palladium nickel silicide PdNiSi2 (Pmn21, orthorhombic), in the unit cell of PdNiGe2
functional: DFT (PBEsol)
⟨dNN⟩: 2.392 Å
mean Si-site bond distance (CN = 8): 2.576 Å

Pb3Ge5 (Cm), on the lattice of Sn3Ge5
functional: DFT (PBEsol)
⟨dNN⟩: 2.734 Å
mean Pb-site bond distance (CN = 4): 3.036 Å

GaIn2N3 (P3m1), on the lattice of GaY2N3
functional: DFT (PBEsol)
⟨dNN⟩: 2.116 Å
mean In-site bond distance (CN = 4): 2.207 Å

wurtzite GaAs
functional: DFT (PBEsol)
⟨dNN⟩: 2.448 Å
unit cell dimension a: 3.990 Å
lattice constant c: 6.573 Å
mean Ga-site bond distance (CN = 4): 2.451 Å
experimental value: a = 3.989, c = 6.564 Å (powder)

Mn2Ir3Au3 (P-4m2), on the lattice of Mn2Co3Au3
functional: DFT (PBEsol)
⟨dNN⟩: 2.645 Å
mean Ir-site bond distance (CN = 12): 2.669 Å

BaSbCl (Cc), +1.5% uniaxial strain along [010], other dimensions held
functional: DFT (PBE)
⟨dNN⟩: 2.991 Å
shortest center-to-vertex distance in the Ba coordination polyhedron: 3.319 Å
longest center-to-vertex distance in the Ba coordination polyhedron: 3.840 Å

cadmium zinc tin oxide CdZnSn2O6 (R3, rhombohedral), [11-20]–[0001] shear strain: +4.5%
functional: DFT (PBE)
⟨dNN⟩: 2.079 Å
shortest center-to-vertex distance in the O coordination polyhedron: 2.051 Å
longest center-to-vertex distance in the O coordination polyhedron: 2.481 Å

titanium chromium nitride Ti2CrN3 (Immm, orthorhombic), (001)-plane biaxial strain: +1.6%, cell clamped out of plane
functional: DFT (PBEsol)
⟨dNN⟩: 2.076 Å
shortest center-to-vertex distance in the Cr coordination polyhedron: 2.079 Å
longest center-to-vertex distance in the Cr coordination polyhedron: 2.122 Å